Zr₂Hg₃Ge₂Te₂ (I4/mmm) was studied in DFT (r2SCAN), where its enthalpy of formation equals -0.58 eV/atom.
Within DFT (PBE), L10 PtZn is found to have an enthalpy of formation of -0.56 eV/atom.
Rh₃AlC (Pm-3m) was studied in DFT (r2SCAN), where its enthalpy of formation equals -0.28 eV/atom.
1T-ZrTe2 (P-3m1) was studied in r2SCAN+rVV10, where its enthalpy of formation equals -1.06 eV/atom. Measurements on it find a formation enthalpy of -294.1 kJ/mol (powder, 298.15 K, fluorine combustion calorimetry).
Within DFT (r2SCAN), Mn₂Ge (P6₃/mmc) is found to have an enthalpy of formation of -0.14 eV/atom.
inverse perovskite lithium barium fluoride was studied in DFT (PBE), where its enthalpy of formation equals -3.49 eV/atom.
Within r2SCAN+U, chromium trifluoride (R-3c) is found to have an enthalpy of formation of -3.04 eV/atom. When it is measured, the formation enthalpy is -266 kcal/mol (298 K).
LiN (Pmmm) was studied in DFT (r2SCAN), where its enthalpy of formation equals -0.39 eV/atom.
VMnSi (P4/nmm) was studied in DFT (PBE), where its enthalpy of formation equals -0.39 eV/atom.
Within DFT (PBEsol), magnesium metavanadate (C2/c) is found to have an enthalpy of formation of -2.50 eV/atom. When MgV2O6 (C2/m) is measured, the formation enthalpy is -2208.3 kJ/mol (298 K).
Within DFT (r2SCAN), OsB₅ (P6/mmm) is found to have an enthalpy of formation of 1.26 eV/atom.
LiTiOF₃ (Cc) was studied in DFT (r2SCAN), where its enthalpy of formation equals -3.43 eV/atom.
Within DFT (r2SCAN), GdPd₅Ag₂ (Immm) is found to have an enthalpy of formation of -0.41 eV/atom.
Fe₂(PO₄)F₃ (P2₁) was studied in DFT (PBE), where its enthalpy of formation equals -1.92 eV/atom.
Within DFT (r2SCAN), Ba₂UZrO₆ (Fm-3m) is found to have an enthalpy of formation of -3.48 eV/atom.
Within DFT (r2SCAN), Ag₂FeCrO₄ (P2/m) is found to have an enthalpy of formation of -1.39 eV/atom.